DFT results

With derived from a Pourbaix diagram (r²SCAN+U, with tabulated energies of ions and oxides), we obtain for Mn2KO4 (P-1) a worst-case Pourbaix instability ΔG_pbx normalised per manganese atom (pH = 0, E = 1.23 to 1.8 V) of 1.78 eV. With derived from a Pourbaix diagram (r²SCAN+U, with tabulated energies of ions and oxides), we obtain for BiMnO5As (P-1) a worst-case Pourbaix instability ΔG_pbx normalised per manganese atom (pH = 0, E = 1.23 to 1.8 V) of 2.62 eV.